First-principles data

compound; space group; case; experimental value; method; remark; maximum local spin moment [μB]
LiLu4Mn3Sn4; Cm; -; -; GGA-PBE; -; 3.410
VSnS4; P-3m1; -; -; GGA-PBE; -; 1.405
AgNiSnO4; Imma; -; -; PBE+U; -; 1.690
hcp nickel; P63/mmc; AFM stacking of FM (11-20) layers; Ni (Fm-3m): ordered moment = 0.6 μB (for Ni, reduced to saturation at 0 K); GGA-PBEsol; -; 0.000
Sr2CrGe2O8; P4bm; -; -; PBE+U; -; 2.290
rhombohedral bismuth ferrite; -; uniaxial [0001] strain of +3%, laterally clamped; unstrained BiFeO3 (perovskite, R3c): ordered moment = 3.7 μB (for Fe, neutron diffraction); HSE03; not the ground state; 4.214
potassium tetrafluoronickelate(II); I4/mmm; -; ordered moment = 2 μB (K2NiF4 type, for Ni); GGA-PBEsol; not the ground state; 1.698
manganese dioxide; P42nm; +2% (001) biaxial strain; unstrained MnO2 (P42/mnm): ordered moment = 2.34 μB (for Mn); PBEsol+U; -; 2.842
kieserite-type H2CoSeO5; -; -; -; GGA-PBE; -; 2.599
LaMnO3; R-3c; -; LaMnO3 (orthorhombic, Pnma): ordered moment = 3.7 μB (for Mn, 4.2 K); HSEsol; -; 3.521
La2RuAlO6; P4/mmm; -; -; GGA-PBEsol; doubtful; 0.209
Gd5Si3C; P63/mcm; -; -; PBE+U; -; 6.980
Mg2CuZnO4; P4/mmm; using the Mg2CdZnO4 cell parameters; -; HSE03; -; 0.120
Gd2Ir3Al9; Cmcm; -; -; PBE+U; -; 6.930
Mn2Al4O9; Pbam; -; -; PBE+U; -; 3.910
NiMgTi2O6; R3; -; -; GGA-PBEsol; -; 1.488